Simulation summary

Formula, Symmetry, Method, E_f [eV atom⁻¹], lab value
CsLa2GeCl2, "P-3m1, #164", r2SCAN+rVV10, -1.81, -
ordered Hf0.5Ti0.5O2, "P21/c, #14", r²SCAN, -3.54, "HfTiO4 (orthorhombic alpha-PbO2 type, disordered, Pbcn): formation enthalpy -2034 kJ/mol (powder, 298 K, oxide-melt solution calorimetry with tabulated oxide enthalpies)"
Ba2Zn2As2O, "P-6m2, #187", r²SCAN, -1.39, -
CaMg2Ag, "Pnma, #62", r²SCAN, -0.21, -